PET-OMat-S+D3(BJ) (machine-learned potential) run on Ge3Si3N8 in Imm2, +1% biaxial strain in the (001) plane finished: energy relative to the unstrained structure = 2.923 meV atom⁻¹, average in-plane stress (σxx + σyy)/2 (tensile > 0) = 4.953 GPa
MACE-MPA-0 (machine-learned potential) run on HfZr3Se8 in C222 finished: volume = 27.5 Å³ per atom
PBEsol run on beta-InGaO3, biaxially strained by +3% in the (001) plane finished: longest O bond length in the first coordination shell = 1.903 angstrom, out-of-plane strain normal to (001) = -1.904 %
PBEsol run on K2HF in P4/mmm, +3% biaxial strain in the (110) plane, other dimensions held (remark: without LO-TO splitting) finished: ω_max(Γ) = 598 cm⁻¹
PBE run on YGa3Te4 in I422 finished: density of states within about 0.2 eV of the Fermi energy = 0.338 states/eV per atom
LAK run on Nb5N6 in P63/mcm (remark: doubtful: it includes the strain energy of another functional's geometry) finished: formation energy from the elements = -1.24 eV atom⁻¹
r²SCAN run on LiRuIn2 in Fm-3m finished: density of states within about 0.2 eV of the Fermi energy = 0.493 states/eV per atom, average band velocity magnitude at EF = 6.566 10⁵ m/s
r²SCAN run on anatase titanium dioxide in I41/amd, biaxially strained by -1% in the (100) plane finished: volume = 11.3 Å³ per atom; vs experiment: unstrained TiO2 (I41/amd): volume 11.36 Å³/atom (diffraction)